Calculated properties

* La-123 (LaBCO): WC (remark: doubtful) N(E) within ~0.4 eV of EF 0.363 states/eV per atom
* Co3Cu4 (R-3m), +2% biaxial strain in the (0001) plane: GGA-PBEsol calculated E_gap 0.00 eV
* Ti2CoAl3 (P4mm), 2.5 GPa: GGA-PBEsol a-axis lattice constant 2.873 Å, c 10.27 Å, crystal density 4.613 g/cm^3, average distance from each atom to its closest neighbor 2.585 Å, minimum first-shell distance around Ti 2.726 Å, first-shell Ti bond distance (max.) 2.877 Å
* KTiOSe (Pmm2): GGA-PBEsol V/N 23.1 Å^3/atom
* CuScSn2O6 (Pmm2): MACE-MPA-0 (machine-learned potential) formation energy -1.84 eV per atom
* FeMnSSe (R3m), +1.2% biaxial strain in the (10-10) plane: GGA-PBEsol V/N 14.6 Å^3/atom
* Sr2ZrTiO6 (Pmm2): WC calculated E_gap 2.49 eV
* GaAlN2 (P3m1), -0.5% strain applied along the [1-100] axis: MACE-MPA-0 (machine-learned potential) (remark: without LO-TO splitting) maximum zone-center phonon frequency (no LO-TO splitting) 700 cm⁻¹
* ScAl3N4 (P3m1), 8 GPa: TPSS calculated E_gap 3.13 eV
* 2H-CuInO2 (P63/mmc), -3% biaxial strain in the (0001) plane: GGA-PBEsol V/N 13.1 Å^3/atom [measured: unstrained CuInO2 (R-3m): volume 13.60 Å³/atom (diffraction)]
* CrCoAs (P-62m): SevenNet-0 (machine-learned potential) (remark: not the ground state) formation energy -0.24 eV per atom
* BaK2S2 (P-3m1), +1% strain applied along the [11-20] axis: WC (remark: doubtful) hole effective mass (harmonic mean over directions) 2.463 m_0
* B2 CoGa (Pm-3m), -3.6% uniaxial strain along [110], other dimensions held: PET-OMAD-S (machine-learned potential) E_strained − E_unstrained 15.21 meV/atom, applied uniaxial stress (σ > 0 for tension) -12.42 GPa
* fcc elemental rhodium: GGA-PBE polycrystalline Poisson's ratio ν (Hill average) 0.251, polycrystalline longitudinal sound velocity 6.163 km/s, aggregate shear-wave velocity VS 3.553 km/s, Debye temperature from elastic wave velocities 486.7 K [measured: Poisson's ratio 0.26 (fcc, 298 K, annealed), longitudinal speed of sound 6190 m/s, transverse speed of sound 3470 m/s, Debye temperature 528.6 K (polycrystal, calorimetric, adiabatic calorimetry at 1.4-4.2 K)]
* β-Ge3N4 (P63/m), started as P63/m: HSE06@PBE calculated E_gap 3.31 eV
* SnGe3I8 (P-6m2): r2SCAN+rVV10 calculated smallest direct gap 2.127 eV